{"formula": "C4N5Se3", "sg": "P-1", "case": "at 4.5 GPa", "xc": "rVV10", "lattice constant a [Å]": 4.014, "lattice constant b [Å]": 8.322, "lattice constant c [Å]": 9.768, "density [g/cm3]": 3.854, "mean distance to the closest neighbouring atom [Å]": 1.491}
{"formula": "Cd₅Be₃S₇Te", "sg": "Cm", "case": "uniaxial [010] strain of -2%", "xc": "HSE06", "lattice constant a [Å]": 13.95, "lattice constant b [Å]": 7.658, "lattice constant c [Å]": 6.431, "density [g/cm3]": 4.548, "mean distance to the closest neighbouring atom [Å]": 2.269, "shortest center-to-vertex distance in the Be coordination polyhedron [Å]": 2.060}
{"formula": "CH4N2Se", "sg": "P4/nmm", "xc": "HSE06+D3", "lattice constant a [Å]": 5.587, "lattice constant c [Å]": 6.259, "density [g/cm3]": 2.091, "mean distance to the closest neighbouring atom [Å]": 1.158, "shortest center-to-vertex distance in the N coordination polyhedron [Å]": 1.029, "longest N bond length in the first coordination shell [Å]": 1.182}
{"formula": "Nb₆MoPd", "sg": "Fmmm", "xc": "r²SCAN", "lattice constant a [Å]": 6.499, "lattice constant b [Å]": 6.502, "lattice constant c [Å]": 13.10, "density [g/cm3]": 9.118, "mean distance to the closest neighbouring atom [Å]": 2.811}
{"formula": "Ti₂Cu₃", "sg": "P4/nmm", "case": "ε_biax = +3.6% in the (001) plane", "xc": "r²SCAN", "lattice constant a [Å]": 3.230, "lattice constant c [Å]": 13.52, "density [g/cm3]": 6.743, "mean distance to the closest neighbouring atom [Å]": 2.603, "shortest center-to-vertex distance in the Cu coordination polyhedron [Å]": 2.588, "longest Cu bond length in the first coordination shell [Å]": 3.230, "lab value": "unstrained Ti2Cu3 (Ti2Cu3 type, P4/nmm): a = 3.137 Å"}
{"formula": "C₄H₈N₂O₂Se", "sg": "P-1", "case": "ε_biax = -0.5% in the (010) plane", "xc": "HSE06+D3", "lattice constant a [Å]": 5.867, "lattice constant b [Å]": 7.137, "lattice constant c [Å]": 8.618, "density [g/cm3]": 1.936, "mean distance to the closest neighbouring atom [Å]": 1.168, "shortest center-to-vertex distance in the Se coordination polyhedron [Å]": 1.889}
{"formula": "Al₃B₃Sb₄As₂", "sg": "P3m1", "xc": "r²SCAN", "lattice constant a [Å]": 3.923, "lattice constant c [Å]": 19.66, "density [g/cm3]": 4.755, "mean distance to the closest neighbouring atom [Å]": 2.341, "shortest center-to-vertex distance in the Al coordination polyhedron [Å]": 2.429, "longest Al bond length in the first coordination shell [Å]": 2.670}
{"formula": "K2TaNbO6", "sg": "Cm", "case": "-1% uniaxial strain along [001]", "xc": "r²SCAN", "lattice constant a [Å]": 5.699, "lattice constant b [Å]": 5.684, "lattice constant c [Å]": 7.917, "density [g/cm3]": 5.803, "mean distance to the closest neighbouring atom [Å]": 2.090, "shortest center-to-vertex distance in the O coordination polyhedron [Å]": 1.879}
{"formula": "NbCrMo₂C₂N₂", "sg": "P-3m1", "xc": "r²SCAN", "lattice constant a [Å]": 2.870, "lattice constant c [Å]": 22.41, "density [g/cm3]": 8.080, "mean distance to the closest neighbouring atom [Å]": 2.139, "shortest center-to-vertex distance in the N coordination polyhedron [Å]": 2.088, "longest N bond length in the first coordination shell [Å]": 2.215}
{"formula": "MgHgZn2TeSe3", "sg": "Cm", "xc": "HSE06", "lattice constant a [Å]": 8.397, "lattice constant b [Å]": 8.453, "lattice constant c [Å]": 7.360, "density [g/cm3]": 5.571, "mean distance to the closest neighbouring atom [Å]": 2.541, "lattice angle β of the conventional cell [degrees]": 124.7}
{"formula": "L21 Ni₂CuSn", "case": "ε_biax = -1% in the (111) plane", "xc": "r²SCAN", "lattice constant a [Å]": 5.892, "density [g/cm3]": 9.734, "mean distance to the closest neighbouring atom [Å]": 2.539, "shortest center-to-vertex distance in the Sn coordination polyhedron [Å]": 2.545, "longest Sn bond length in the first coordination shell [Å]": 2.570, "ε_zz (z normal to the (111) plane) [%]": 0.759, "lab value": "unstrained Ni2CuSn (Fm-3m): a = 5.932 Å (diffraction)"}
{"formula": "Ge₆SnSSe₆", "sg": "R3m", "xc": "r²SCAN", "lattice constant a [Å]": 3.924, "lattice constant c [Å]": 75.76, "density [g/cm3]": 5.228, "mean distance to the closest neighbouring atom [Å]": 2.637}
{"formula": "Ta2Ni3PdAu2", "sg": "C222", "xc": "r²SCAN", "lattice constant a [Å]": 5.533, "lattice constant b [Å]": 7.449, "lattice constant c [Å]": 5.558, "density [g/cm3]": 15.05, "mean distance to the closest neighbouring atom [Å]": 2.689}
{"formula": "SO2", "sg": "Aea2", "xc": "HSE06+D3", "lattice constant a [Å]": 6.099, "lattice constant b [Å]": 5.954, "lattice constant c [Å]": 6.276, "density [g/cm3]": 1.867, "mean distance to the closest neighbouring atom [Å]": 1.423, "shortest center-to-vertex distance in the S coordination polyhedron [Å]": 1.423, "lab value": "a = 6.07, b = 5.94, c = 6.14 Å (143 K, diffraction, on the paper's own axes); SO2 (phase not stated): density 1.928 g/cm³ (82 K)"}
{"formula": "B₆PBi₃Sb₂", "sg": "P3m1", "xc": "r²SCAN", "lattice constant a [Å]": 3.725, "lattice constant c [Å]": 18.25, "density [g/cm3]": 7.319, "mean distance to the closest neighbouring atom [Å]": 2.229, "shortest center-to-vertex distance in the Sb coordination polyhedron [Å]": 2.275, "longest Sb bond length in the first coordination shell [Å]": 2.284}
{"formula": "Ir₇RhNi₂", "sg": "P3m1", "case": "uniaxial [0001] strain of -1.5%", "xc": "r²SCAN", "lattice constant a [Å]": 2.722, "lattice constant c [Å]": 21.00, "density [g/cm3]": 19.29, "mean distance to the closest neighbouring atom [Å]": 2.605, "shortest center-to-vertex distance in the Ni coordination polyhedron [Å]": 2.525, "longest Ni bond length in the first coordination shell [Å]": 2.722}
{"formula": "Hf₃V₂C₄N", "sg": "R3m", "xc": "GGA-PBEsol", "lattice constant a [Å]": 3.143, "lattice constant c [Å]": 37.65, "density [g/cm3]": 10.81, "mean distance to the closest neighbouring atom [Å]": 2.185}
{"formula": "Ag₄SnGeS₆", "sg": "Cm", "case": "under 8 GPa pressure", "xc": "GGA-PBEsol", "lattice constant a [Å]": 6.419, "lattice constant b [Å]": 11.64, "lattice constant c [Å]": 6.467, "density [g/cm3]": 5.887, "mean distance to the closest neighbouring atom [Å]": 2.315, "average distance from the Sn site to its 4 nearest neighbors [Å]": 2.470}
{"formula": "SnC (tin carbide)", "sg": "P6₃mc", "xc": "r²SCAN", "lattice constant a [Å]": 3.569, "lattice constant c [Å]": 11.67, "density [g/cm3]": 6.746, "mean distance to the closest neighbouring atom [Å]": 2.185, "shortest center-to-vertex distance in the Sn coordination polyhedron [Å]": 2.184, "longest Sn bond length in the first coordination shell [Å]": 2.192}
{"formula": "Sc₂S₃ (scandium(III) sulfide)", "sg": "Fddd", "case": "ε_biax = -1.2% in the (001) plane", "xc": "HSE06", "lattice constant a [Å]": 7.328, "lattice constant b [Å]": 10.29, "lattice constant c [Å]": 22.23, "density [g/cm3]": 2.950, "mean distance to the closest neighbouring atom [Å]": 2.547, "shortest center-to-vertex distance in the Sc coordination polyhedron [Å]": 2.539, "lab value": "unstrained Sc2S3 (Fddd): density 2.91 g/cm³"}
{"formula": "Ti2Si5C7", "sg": "R3m", "case": "-1.5% biaxial strain in the (0001) plane", "xc": "r²SCAN", "lattice constant a [Å]": 3.094, "lattice constant c [Å]": 54.93, "density [g/cm3]": 3.502, "mean distance to the closest neighbouring atom [Å]": 1.895, "shortest center-to-vertex distance in the Ti coordination polyhedron [Å]": 1.962, "longest Ti bond length in the first coordination shell [Å]": 2.084}
{"formula": "Sc₃CuO", "sg": "Cmcm", "case": "under 6 GPa pressure", "xc": "r²SCAN", "lattice constant a [Å]": 3.248, "lattice constant b [Å]": 11.09, "lattice constant c [Å]": 8.531, "density [g/cm3]": 4.636, "mean distance to the closest neighbouring atom [Å]": 2.314, "shortest center-to-vertex distance in the Cu coordination polyhedron [Å]": 2.654}
{"formula": "C₈H₂₈F₆N₂O₄V₂", "sg": "P-1", "xc": "r2SCAN+D3(BJ)", "lattice constant a [Å]": 6.893, "lattice constant b [Å]": 8.008, "lattice constant c [Å]": 8.934, "density [g/cm3]": 1.682, "mean distance to the closest neighbouring atom [Å]": 1.209, "shortest center-to-vertex distance in the H coordination polyhedron [Å]": 0.985, "lab value": "a = 7.012, b = 8.119, c = 9.047 Å (single crystal, single-crystal X-ray diffraction, on the paper's own axes)"}
{"formula": "Cu₂Te (copper(I) telluride)", "sg": "Cmcm", "case": "ε_biax = -2% in the (010) plane", "xc": "r2SCAN+D3(BJ)", "lattice constant a [Å]": 3.991, "lattice constant b [Å]": 14.51, "lattice constant c [Å]": 3.882, "density [g/cm3]": 7.524, "mean distance to the closest neighbouring atom [Å]": 2.502, "shortest center-to-vertex distance in the Te coordination polyhedron [Å]": 2.542, "lab value": "unstrained Cu2Te (hexagonal, P6/mmm): density 7.41 g/cm³ (calculated (X-ray) density)"}
{"formula": "ZrNbMo₂Cr₄C₄", "sg": "I4mm", "xc": "r²SCAN", "lattice constant a [Å]": 4.413, "lattice constant c [Å]": 14.18, "density [g/cm3]": 7.603, "mean distance to the closest neighbouring atom [Å]": 2.009, "shortest center-to-vertex distance in the Zr coordination polyhedron [Å]": 2.207, "longest Zr bond length in the first coordination shell [Å]": 2.233}
{"formula": "Sc₄CSeS₂", "sg": "Cmmm", "xc": "r²SCAN", "lattice constant a [Å]": 7.399, "lattice constant b [Å]": 10.31, "lattice constant c [Å]": 3.580, "density [g/cm3]": 4.074, "mean distance to the closest neighbouring atom [Å]": 2.453}
{"formula": "PbSnS2", "sg": "Amm2", "case": "+1% biaxial strain in the (001) plane", "xc": "r2SCAN+rVV10", "lattice constant a [Å]": 4.188, "lattice constant b [Å]": 4.142, "lattice constant c [Å]": 11.60, "density [g/cm3]": 6.438, "mean distance to the closest neighbouring atom [Å]": 2.626, "shortest center-to-vertex distance in the S coordination polyhedron [Å]": 2.521, "lab value": "unstrained PbSnS2 (teallite, Pnma): density 6.501 g/cm³"}
{"formula": "AuNCO", "sg": "Cmcm", "case": "under 8 GPa pressure", "xc": "HSE06+D3", "lattice constant a [Å]": 3.010, "lattice constant b [Å]": 12.47, "lattice constant c [Å]": 5.478, "density [g/cm3]": 7.720, "mean distance to the closest neighbouring atom [Å]": 1.396, "average distance from the Au site to its 2 nearest neighbors [Å]": 2.040}
{"formula": "MoCoGe", "sg": "Pnma", "xc": "r²SCAN", "lattice constant a [Å]": 6.130, "lattice constant c [Å]": 7.008, "density [g/cm3]": 9.539, "mean distance to the closest neighbouring atom [Å]": 2.392, "shortest center-to-vertex distance in the Mo coordination polyhedron [Å]": 2.571, "longest Mo bond length in the first coordination shell [Å]": 2.873}
{"formula": "ZrNbSi2Bi2", "sg": "P4mm", "xc": "r²SCAN", "lattice constant a [Å]": 3.770, "lattice constant c [Å]": 8.677, "density [g/cm3]": 8.864, "mean distance to the closest neighbouring atom [Å]": 2.794, "shortest center-to-vertex distance in the Si coordination polyhedron [Å]": 2.666, "longest Si bond length in the first coordination shell [Å]": 2.808}
{"formula": "SnS", "sg": "P4/nmm", "case": "started as P4/nmm", "xc": "rev-vdW-DF2", "lattice constant a [Å]": 4.910, "lattice constant c [Å]": 4.209, "density [g/cm3]": 4.934, "mean distance to the closest neighbouring atom [Å]": 2.749, "minimum pair distance r_min around Sn sites [Å]": 2.749, "lab value": "SnS (orthorhombic, Pnma): density 5.2 g/cm³"}
{"formula": "ZrNiGe", "sg": "Pnma", "case": "+3% uniaxial strain along [100]", "xc": "r²SCAN", "lattice constant a [Å]": 6.757, "lattice constant b [Å]": 3.844, "lattice constant c [Å]": 7.287, "density [g/cm3]": 7.811, "mean distance to the closest neighbouring atom [Å]": 2.523, "shortest center-to-vertex distance in the Ni coordination polyhedron [Å]": 2.400, "lab value": "ZrNiGe (Pnma): a = 6.553, b = 3.883, c = 7.36 Å (quoted from experiment, on the paper's own axes)"}